{"compound": "Ag8SnSe6", "space_group": "Pmn2_1, no. 31", "system": "using the r²SCAN-relaxed structure", "method": "B3LYP", "remark": "it relaxed far from the starting structure", "calculated band-gap energy [eV]": 1.10, "experiment": "optical gap 0.83 eV (β', 295 K, absorption edge)"}
{"compound": "alpha-LFP", "method": "HSE06", "mean atomic volume [A^3/atom]": 10.4, "experiment": "volume 10.41 Å³/atom (diffraction)"}
{"compound": "orthorhombic GeS", "space_group": "Pnma", "method": "HSEsol", "low-frequency dielectric constant": 21.1, "experiment": "static permittivity 25.1 (along c)"}
{"compound": "Cs2MgGe3Se8", "space_group": "P2_12_12_1, no. 19", "method": "SCAN", "lattice parameter a [Å]": 7.721, "lattice parameter b [Å]": 13.001, "lattice constant c [Å]": 17.946, "experiment": "a = 7.663, b = 12.724, c = 17.772 Å (293 K, diffraction, on the paper's own axes)"}
{"compound": "KZn4(BO3)3", "space_group": "P2/c, no. 13", "method": "rVV10", "calculated band-gap energy [eV]": 2.52}
{"compound": "AlB2-type terbium diboride", "method": "BLYP", "lattice parameter a [Å]": 3.329, "lattice constant c [Å]": 3.964, "experiment": "a = 3.29, c = 3.878 Å (AlB2 type)"}
{"compound": "perovskite ytterbium ferrite", "method": "HSE06+D3", "electronic contribution to the dielectric constant": 5.05}
{"compound": "LiF", "space_group": "Fm-3m", "method": "vdW-DF2", "longitudinal velocity of sound [km s⁻¹]": 7.20, "transverse acoustic velocity [km s⁻¹]": 4.32, "T_Debye [K]": 691, "experiment": "longitudinal speed of sound 7.154 km/s (rock salt, 298 K, adiabatic, Hill average from single-crystal constants, ultrasonic pulse), transverse speed of sound 4.305 km/s (NaCl structure, polycrystal, derived from elastic constants and density, VRH average), Debye temperature 730 K"}
{"compound": "α-Mg3Bi2", "space_group": "P-3m1", "method": "LAK", "isotropic shear modulus [GPa]": 13.9, "E_iso [GPa]": 36.8, "ν_iso": 0.326, "elastic modulus C11 [GPa]": 61.9, "elastic modulus C12 [GPa]": 29.5, "elastic modulus C13 [GPa]": 16.1, "experiment": "shear modulus 13.4 GPa (resonant ultrasound spectroscopy), Young's modulus 36 GPa (by resonant ultrasound spectroscopy)"}
{"compound": "β-triniobium octabromide", "method": "BEEF-vdW", "remark": "in its own antiferromagnetic order", "net spin moment [Bohr magnetons per atom]": 0.00}
{"compound": "marcasite ruthenium diphosphide", "method": "PBE0", "calculated smallest direct gap [eV]": 2.50}
{"compound": "FeSi-type manganese monosilicide", "method": "PBEsol", "mean atomic volume [A^3/atom]": 11.2, "experiment": "volume 11.84 Å³/atom (diffraction)"}
{"compound": "elpasolite CABB", "method": "SCAN", "B0 [GPa]": 26, "experiment": "bulk modulus 27.3 GPa"}
{"compound": "BaFeSi4O10", "space_group": "P4/ncc, no. 130", "method": "HSE06", "ΔEf [eV per atom]": -2.83}
{"compound": "skutterudite CeRu4P12", "method": "PBE", "lattice parameter a [Å]": 8.086, "experiment": "a = 8.038 Å (X-ray diffraction)"}
{"compound": "wulfenite (PbMoO4)", "space_group": "I41/a", "method": "revTPSS", "mean atomic volume [A^3/atom]": 15.0, "experiment": "volume 14.88 Å³/atom (diffraction)"}